Computed values

PdNiGe (P4/nmm) by GGA-PBEsol → lowest optical-branch frequency at the BZ center (negative for an imaginary mode) 100.4 cm⁻¹
AlGe2Sb (I-42d, no. 122) by CHGNet 0.3.0 (machine-learned potential) (remark: doubtful: it relaxed to a cell whose proportions differ from the given one's by over 8%) → lowest optical-branch frequency at the BZ center (negative for an imaginary mode) -38.64 cm⁻¹
Lu2HfN3 (P-3m1, no. 164), lattice parameters set to Y2HfN3 values by GGA-PBEsol → lowest optical-branch frequency at the BZ center (negative for an imaginary mode) 87.04 cm⁻¹
SrCaLaTaO6 (Cm) by HSE → lowest optical-branch frequency at the BZ center (negative for an imaginary mode) 32.00 cm⁻¹
LiRhS2 (R-3m, no. 166) by GGA-PBEsol (remark: doubtful: two programs disagree under PBEsol) → lowest optical-branch frequency at the BZ center (negative for an imaginary mode) 148.0 cm⁻¹
BaSrCu2S2F2 (P4mm), +1.2% shear strain between [110] and [001] by r²SCAN → lowest optical-branch frequency at the BZ center (negative for an imaginary mode) 57.36 cm⁻¹, average high-frequency dielectric constant 5.008, long-wavelength index of refraction (isotropic average) 2.238
rock-salt CdS (Fm-3m), +3% uniaxial strain along [001] by PET-OMAD-S (machine-learned potential) → lowest optical-branch frequency at the BZ center (negative for an imaginary mode) 71.23 cm⁻¹
FeCuB2 (Imm2) by r²SCAN → lowest optical-branch frequency at the BZ center (negative for an imaginary mode) 140.0 cm⁻¹
Ba2SrCu3O6 (C2/m, no. 12), +2.4% (100) biaxial strain by r²SCAN → lowest optical-branch frequency at the BZ center (negative for an imaginary mode) 102.3 cm⁻¹
MgTaZn2 (Fm-3m, no. 225) by GGA-PBEsol → lowest optical-branch frequency at the BZ center (negative for an imaginary mode) 150.2 cm⁻¹, electron-phonon interaction constant lambda 0.627, electron mean free path at room temperature 2.784 nm
GdVO4 (I41/a, no. 88) by GGA-PBEsol → lowest optical-branch frequency at the BZ center (negative for an imaginary mode) 111.1 cm⁻¹
ZnSiN2 (P3m1, no. 156) by PET-MAD-S 1.6 (machine-learned potential) → lowest optical-branch frequency at the BZ center (negative for an imaginary mode) 180.2 cm⁻¹
CaCu3Ge (P4mm, no. 99) by GGA-PBEsol → lowest optical-branch frequency at the BZ center (negative for an imaginary mode) 43.48 cm⁻¹
ordered In0.5Ga0.5Sb (Pmn21, no. 31) by GGA-PBEsol → lowest optical-branch frequency at the BZ center (negative for an imaginary mode) 26.91 cm⁻¹, Tr(κ_L)/3 at room temperature 8.800 W/m·K, average lattice thermal conductivity of the isotopically pure crystal at room temperature 8.865 W/m·K [measured: In0.5Ga0.5Sb (alloy, F-43m): thermal conductivity = 0.053 W/(cm K) (polycrystal, 300 K)]
Au2In2Sb (P-3m1, no. 164), uniaxial strain ∥ [11-20]: -1.5% by PET-OMAD-S (machine-learned potential) → lowest optical-branch frequency at the BZ center (negative for an imaginary mode) 51.16 cm⁻¹
Hf3LiAl2 (P4/mmm, no. 123) by PET-MAD-S 1.6 (machine-learned potential) → lowest optical-branch frequency at the BZ center (negative for an imaginary mode) 63.89 cm⁻¹
ScAgS2 (C2, no. 5) by PET-OMat-S+D3(BJ) (machine-learned potential) → lowest optical-branch frequency at the BZ center (negative for an imaginary mode) 51.67 cm⁻¹, Tr(κ_L)/3 at room temperature 1.707 W/m·K, average lattice thermal conductivity of the isotopically pure crystal at room temperature 1.709 W/m·K
NaAlAsH (P63mc), at 3 GPa by GGA-PBEsol → lowest optical-branch frequency at the BZ center (negative for an imaginary mode) 70.12 cm⁻¹, average high-frequency dielectric constant 6.869, long-wavelength index of refraction (isotropic average) 2.621, birefringence Δn (n_e − n_o) -0.470
YScO4 (Cm, no. 8), under 6 GPa pressure by HSE → lowest optical-branch frequency at the BZ center (negative for an imaginary mode) 173.6 cm⁻¹
GaAl2P2As (I-4m2, no. 119), uniaxial strain ∥ [110]: +1.5% by GGA-PBEsol → lowest optical-branch frequency at the BZ center (negative for an imaginary mode) 90.64 cm⁻¹, Tr(κ_L)/3 at room temperature 36.86 W/m·K, lattice contribution to the thermal conductivity normal to the c axis at room temperature 41.51 W/m·K, average lattice thermal conductivity of the isotopically pure crystal at room temperature 37.59 W/m·K
K2CuI (Cmcm, no. 63) by GGA-PBEsol → lowest optical-branch frequency at the BZ center (negative for an imaginary mode) 18.50 cm⁻¹
Ti3Ru (Immm, no. 71) by optB88-vdW → lowest optical-branch frequency at the BZ center (negative for an imaginary mode) 161.3 cm⁻¹
rock-salt MgSe (Fm-3m, no. 225), uniaxial strain ∥ [001]: +1.2% by LDA → lowest optical-branch frequency at the BZ center (negative for an imaginary mode) 171.5 cm⁻¹, average high-frequency dielectric constant 6.715, long-wavelength index of refraction (isotropic average) 2.591, birefringence Δn (n_e − n_o) 0.009 [measured: unstrained MgSe (rock salt, Fm-3m): refractive index = 2.44 (at 589 nm); unstrained MgSe (rock-salt, Fm-3m): electronic permittivity = 5.95]
LaCu2Zn2 (I4/mmm, no. 139) by GGA-PBEsol → lowest optical-branch frequency at the BZ center (negative for an imaginary mode) 89.00 cm⁻¹
delafossite CuAlO2 (R-3m, no. 166), uniaxial strain ∥ [11-20]: +1.6% by r²SCAN → lowest optical-branch frequency at the BZ center (negative for an imaginary mode) 158.0 cm⁻¹, average high-frequency dielectric constant 5.213, long-wavelength index of refraction (isotropic average) 2.283 [measured: unstrained CuAlO2 (R-3m): electronic permittivity = 5.1 (single crystal, in the basal plane, fit to refractive-index dispersion from interference fringes)]
Sn2Te5 (C2/m, no. 12) by GGA-PBEsol → lowest optical-branch frequency at the BZ center (negative for an imaginary mode) 25.70 cm⁻¹
ScBa2TaO6 (Amm2, no. 38) by GGA-PBEsol → lowest optical-branch frequency at the BZ center (negative for an imaginary mode) 77.79 cm⁻¹, average high-frequency dielectric constant 5.070, Tr(κ_L)/3 at room temperature 5.105 W/m·K, average lattice thermal conductivity of the isotopically pure crystal at room temperature 5.115 W/m·K, long-wavelength index of refraction (isotropic average) 2.252
BaAuIn (P-6m2, no. 187), lattice parameters set to BaPdIn values by LDA → lowest optical-branch frequency at the BZ center (negative for an imaginary mode) 59.51 cm⁻¹
SrAg4P2 (R-3m, no. 166) by PET-MAD-S 1.6 (machine-learned potential) → lowest optical-branch frequency at the BZ center (negative for an imaginary mode) 43.70 cm⁻¹
Cs2SnH6 (P-3m1) by HSE → lowest optical-branch frequency at the BZ center (negative for an imaginary mode) 51.29 cm⁻¹
CdZn3S3Te (P3m1) by PET-OMAD-S+D3(BJ) (machine-learned potential) → lowest optical-branch frequency at the BZ center (negative for an imaginary mode) 27.01 cm⁻¹
ordered LaAl0.25Ga0.75 (Cm, no. 8) by GGA-PBEsol → lowest optical-branch frequency at the BZ center (negative for an imaginary mode) 62.78 cm⁻¹